DFT results

MACE-MPA-0 (machine-learned potential) predicts that SrCd4O5 (C2/m, monoclinic) has a bulk modulus K of 106 GPa. r2SCAN predicts that TiFeRhGe (F-43m, cubic) has a lowest zone-center optical phonon frequency (negative if imaginary) of 191.1 1/cm. LDA gives ZrMoSn2S8 (C2/m, monoclinic) (remark: doubtful: it includes the strain energy of another functional's geometry) a heat of formation of -0.8 eV per atom. OFR2 gives NaNCO (R3m, rhombohedral) a V/N of 14 Å^3/atom. Experiment gives it a volume of 13.93 Å³/atom (diffraction). vdW-DF2 gives barium thioaluminate (BaAl2S4) (I422, tetragonal) (remark: without LO-TO splitting) a top zone-centre optical mode of 481 1/cm. r2SCAN gives Ta2TiSiC4 (P3m1) (P3m1 order with 30% unlike pairs) a calculated density of 7.823 g/cm3, a nearest-neighbor distance averaged over all atoms of 1.997 angstrom, an a-axis lattice constant of 3.285 angstrom and a c of 22.07 angstrom. rVV10 predicts that C14H10N4O4 (P-1) (-2.4% uniaxial strain along [100]) has an E_strained − E_unstrained of 0.196 meV/atom and a σ (uniaxial, tension positive) of -0.302 GPa. r2SCAN0 predicts that TeAs2 (P-3m1, trigonal) (under uniaxial strain of +1.5% in the [1-100] direction, other dimensions fixed) (remark: doubtful) has a calculated bandgap of 0.3 eV. evGW0@r2SCAN gives CdIn4Se7 (C2/c) (on the lattice of CdGa4Se7) a calculated E_g (direct) of 1.456 eV. PET-MAD-S 1.6 (machine-learned potential) predicts that Ag2SnSSe2 (Cmc2_1, orthorhombic) has a bulk modulus K of 41 GPa. LDA predicts that RbCaRhF6 (F-43m) has a lowest zone-center optical phonon frequency (negative if imaginary) of -161.2 1/cm. PET-OMat-S (machine-learned potential) predicts that FeGa2 (Fddd, orthorhombic) has a Hill shear modulus of 51.80 GPa, a VRH Young's modulus of 135.7 GPa, a Poisson's ratio from the Hill-averaged bulk and shear moduli of 0.310, a polycrystalline longitudinal elastic wave velocity v_l of 4.860 km s⁻¹, a transverse wave speed c_T in a polycrystalline solid of 2.550 km s⁻¹ and a Debye temperature derived from elastic moduli of 356.0 K. PET-OMAD-S (machine-learned potential) predicts that Zn2PN3 (Cmce, orthorhombic) has a lowest zone-center optical phonon frequency (negative if imaginary) of -211.2 1/cm. PBEsol predicts that W2Ru5Ir (Amm2, orthorhombic) (remark: without LO-TO splitting) has a top zone-centre optical mode of 246 1/cm. rVV10 gives C8H7AsO2 (P2_1, monoclinic) a V/N of 11 Å^3/atom. r2SCAN gives NaNbS3 (Amm2, orthorhombic) a calculated bandgap of 0.6 eV.